Simulation summary

| formula | symmetry | case | theory | remark | result | expt. |
|---|---|---|---|---|---|---|
| cubic Mn3Ga | Fm-3m | +3% biaxial strain in the (111) plane | r²SCAN-L | - | density of states within about 0.2 eV of the Fermi energy 0.621 states/eV per atom; mean magnitude of the group velocity on the Fermi surface 2.230 10⁵ m/s; highest spin moment of any atom 3.209 Bohr magnetons | unstrained Mn3Ga (I4/mmm): ordered moment 3 μB (powder, for Mn, neutron diffraction) |
| tetragonal Ag$_3$CuS$_2$ (silver copper sulfide) | I4$_1$/a, no. 88 | (001) in-plane biaxial strain of +1.6% | DD-r²SCANH | doubtful | extinction coefficient κ (λ = 589 nm) 0.117 | - |
| tetragonal intermetallic Fe$_3$CoPtNi | P4mm, no. 99 | - | EAM (force field) | doubtful: it relaxed to a cell whose proportions differ from the given one's by over 8% | lowest q = 0 optical phonon frequency ν$_{opt}$ (minus sign if imaginary) 108.2 cm^-1 | - |
| L12 Ni$_3$In | - | [110], [001] shear strain component = +3.6% | HISS | - | density of states within about 0.2 eV of the Fermi energy 0.201 states/eV per atom; DOS spin polarization near E$_F$ 14.43 %; highest spin moment of any atom 0.858 Bohr magnetons | - |
| orthorhombic intermetallic Zr$_2$TiRh$_3$ | Immm, no. 71 | - | PET-OMat-S (machine-learned potential) | - | enthalpy of formation -0.81 eV/atom | - |
| hexagonal intermetallic CaRh$_3$Ga$_2$ | P6/mmm, no. 191 | - | MS1 | - | cell volume per atom 17.1 Å³ per atom | - |
| orthorhombic intermetallic MnCoNi$_{14}$ | Amm2, no. 38 | - | r²SCAN | - | net magnetic moment μ 0.98 Bohr magnetons per atom | - |
| tetragonal RuBi$_4$Br$_2$ (ruthenium bismuth bromide) | I4/m, no. 87 | - | r²SCAN+D3(BJ) | doubtful: the cell's symmetry or starting geometry may have kept it from a lower structure | cell volume per atom 31.5 Å³ per atom | - |